Calculated properties

With HSE06@PBE, we obtain for the (010) surface of Al2B3P5 [Cm] (6.8 Å film) a calculated band gap of 1.5 eV.
With WC, we obtain for a (1 0 0)-oriented surface of diiron arsenide (Fe2As) [P4/nmm] (t_film = 3.6 Å) a calculated band gap of 0.0 eV. As measured, bulk Fe2As (P4/nmm) has a band gap of 0 eV (metallic, no gap).